{"compound": "(001)-oriented MgSnGe₂O₆ surface", "space_group": "C2/c, No. 15", "system": "5.4 Å film", "method": "DFT-PBEsol", "IP [eV]": 6.12}
{"compound": "La₃NiInS₇", "space_group": "P6₃, No. 173", "method": "GAM", "remark": "not the ground state", "largest atomic spin magnetic moment [μ_B]": 1.209}
{"compound": "Ba3Ru4Ga4", "space_group": "I-43m", "method": "DFT-PBEsol", "ΔE_f [eV atom⁻¹]": -0.22}
{"compound": "CdSbO₃", "space_group": "R3, No. 146", "method": "DFT-r2SCAN", "average electron effective mass [m_0]": 1.05}
{"compound": "ZrNi2Si2", "space_group": "P4/nmm", "system": "Hf substituting for Zr, 1 in 8", "method": "DFT-r2SCAN", "length of lattice vector a [Å]": 3.805, "c [Å]": 9.301, "avg. dopant–NN distance (16 neighbors) [Å]": 2.951, "ΔV_atom/V_atom [%]": -0.235}
{"compound": "ScSbO4", "space_group": "Cmmm", "method": "DFT-HSE06", "Voigt–Reuss–Hill shear modulus [GPa]": 102.5, "isotropic Young's modulus in the Voigt–Reuss–Hill (VRH) scheme [GPa]": 261.6, "isotropic Poisson ratio (VRH)": 0.276, "longitudinal sound velocity v_l (polycrystalline) [km s⁻¹]": 7.822, "polycrystalline transverse sound velocity [km s⁻¹]": 4.353, "Debye temperature from elastic constants [K]": 634.0}
{"compound": "Cd₄Zn₄S₃Se₅", "space_group": "P3m1, No. 156", "system": "silver-on-cadmium substitution (Ag_Cd) (site 2 of 4), 8.33% Ag", "method": "DFT-HSE06", "remark": "doubtful: the run may have ended in a false, metastable or unconverged electronic or spin state", "theoretical E_LUMO − E_HOMO [eV]": 0.000}
{"compound": "(110)-oriented MnFeGa surface", "space_group": "I4mm, No. 107", "system": "9.2 Å film", "method": "DFT-r2SCAN", "magnetic moment [μB/atom]": 2.20}
{"compound": "(11-20)-oriented CsCaInBr₆ surface", "space_group": "P312, No. 149", "system": "10.8 Å film", "method": "DFT-HSE06", "theoretical lowest direct band-gap energy E_dir [eV]": 3.591}
{"compound": "Y₅AuSe₄", "space_group": "I4/m, No. 87", "system": "lanthanum-on-yttrium substitution (La_Y) (next to 2 Au and 4 Se), 1 in 20", "method": "r2SCAN+SOC", "remark": "doubtful: it includes the strain energy of another functional's geometry", "ΔE_sub [eV]": -0.05}
{"compound": "KLi₂SbSe₄", "space_group": "I-42m, No. 121", "method": "DFT-PBEsol", "ΔE_f [eV atom⁻¹]": -0.78}
{"compound": "TaMnPt₂", "space_group": "P4/mmm, No. 123", "system": "hafnium-on-tantalum substitution (Hf_Ta), 1 in 8", "method": "DFT-PBEsol", "remark": "doubtful: the average over energy may be far from the value at the Fermi level itself, and can even change the other way", "near-Fermi-level density of states (DOS, window half-width ≈ 0.4 eV) [states/eV per atom]": 0.476, "near-E_F spin polarization [%]": -42.68}
{"compound": "TiPt₈", "space_group": "I4/mmm, No. 139", "system": "germanium-on-platinum substitution (Ge_Pt) (next to 11 Pt and 1 Ti), 6.25% Ge", "method": "DFT-r2SCAN", "near-Fermi-level density of states (DOS, window half-width ≈ 0.4 eV) [states/eV per atom]": 0.663}
{"compound": "WCo3", "space_group": "Pmmn", "experiment": "WCo3 (P63/mmc): volume = 11.69 Å³/atom (diffraction)", "method": "EAM (force field)", "remark": "doubtful: it relaxed to a cell whose proportions differ from the given one's by over 8%", "average volume per atom [Å3/atom]": 12.1}
{"compound": "Cs₂AcYS₄", "space_group": "P2/m, No. 10", "system": "bromine-on-sulfur substitution (Br_S) (next to 2 Ac and 1 Y), 1 in 16", "method": "DFT-r2SCAN", "ΔE_sub [eV]": 0.97}
{"compound": "(110)-oriented WAlO₄ surface", "space_group": "C2/m, No. 12", "system": "4.8 Å film", "method": "HSE03", "electron affinity [eV]": 3.64}
{"compound": "Ti₆O₂N", "space_group": "P4₂/mnm, No. 136", "method": "PBEsol+DMFT", "max. long-lived d moment (PM state) [μ_B]": 0.115, "maximum short-time (τ = 0) d-shell moment [μ_B]": 1.586, "quasiparticle mass renormalisation": 1.218}
{"compound": "Hf6NiPd5Ga6", "space_group": "P-6", "system": "close pair", "method": "TM", "near-Fermi-level density of states (DOS, window half-width ≈ 0.4 eV) [states/eV per atom]": 0.431}
{"compound": "Ta3Nb5P8", "space_group": "P1", "system": "neutral Nb-on-Ta antisite (site 2 of 2), 32-atom cell", "method": "DFT-r2SCAN", "theoretical E_LUMO − E_HOMO [eV]": 0.000}
{"compound": "AgIn₂Se₃I", "space_group": "P1, No. 1", "method": "DFT-PBEsol", "average volume per atom [Å3/atom]": 30.1}
{"compound": "(100)-oriented TiPtAuCu surface", "space_group": "I-4m2, No. 119", "system": "5.8 Å film", "method": "DFT-PBEsol", "work function φ [eV]": 4.96}
{"compound": "Zr₂Ti₄NbN₇", "space_group": "Immm, No. 71", "method": "SevenNet-l3i5 (machine-learned potential)", "bulk modulus [GPa]": 280}
{"compound": "Pt4Ag", "space_group": "R-3m", "system": "(10-11) surface, 7.2 Å film", "method": "DFT-HSE06", "near-Fermi-level density of states (DOS, window half-width ≈ 0.2 eV) [states/eV per atom]": 0.760}
{"compound": "Ta3Mo2", "space_group": "I4/mmm", "system": "(110) surface, 4.5 Å film", "method": "DFT-r2SCAN", "surface energy [J/m²]": 2.82}